First-principles data

1T-PtTe₂, +1% uniaxial strain along [11-20]
functional: r2SCAN-L
volume per atom: 26.5 Å³/atom
experiment: unstrained PtTe2 (P-3m1): volume = 24.43 Å³/atom (diffraction)

zincblende CdO, at 12 GPa
functional: optB88-vdW
volume per atom: 15.4 Å³/atom
experiment: CdO (Fm-3m) at ambient pressure: volume = 12.95 Å³/atom (diffraction)

monoclinic Ba₆Bi₂Br₃Sb (C2/m)
functional: DFT (r2SCAN)
volume per atom: 43.4 Å³/atom

orthorhombic Al₂CuIr (Cmme)
functional: DFT (r2SCAN)
volume per atom: 13.3 Å³/atom

tetragonal RhSi₂V₅ (P-4m2)
functional: MACE-MPA-0 (machine-learned potential)
volume per atom: 12.9 Å³/atom

CsRbN3I (P4212)
functional: r2SCAN+D3(BJ)
volume per atom: 28.0 Å³/atom

c-N₄Zr₃, -2% biaxial strain in the (001) plane
functional: PET-OMat-S (machine-learned potential)
volume per atom: 10.9 Å³/atom
experiment: unstrained N4Zr3 (I-43d): volume = 10.94 Å³/atom (diffraction)

WMo5 (Cmmm)
functional: r2SCAN+SOC
volume per atom: 15.7 Å³/atom

monoclinic O₆Ti₂W (C2)
functional: DFT-PBEsol
volume per atom: 20.8 Å³/atom

cubic perovskite BaMoO3 (Pm-3m)
functional: PET-MAD-S 1.6 (machine-learned potential)
volume per atom: 13.2 Å³/atom

monoclinic Mg₂PbS₂Se₂Sn (Cm)
functional: hybrid DFT (HSE06)
volume per atom: 23.1 Å³/atom

Pd2CuIn (I4/mmm)
functional: DFT (r2SCAN)
volume per atom: 15.2 Å³/atom

orthorhombic B₂PSb (Pmc2₁)
functional: DFT-PBEsol
volume per atom: 14.4 Å³/atom

MnP-type NiSi (Pnma), +1% uniaxial strain along [100]
functional: DFT (r2SCAN)
volume per atom: 11.9 Å³/atom
experiment: unstrained NiSi (Pnma): volume = 12.10 Å³/atom (diffraction)

HgF2 (Fm-3m)
functional: optB88-vdW
volume per atom: 14.7 Å³/atom
experiment: volume = 14.17 Å³/atom (diffraction)

wurtzite BeS, at 16 GPa
functional: DFT-PBEsol
volume per atom: 12.4 Å³/atom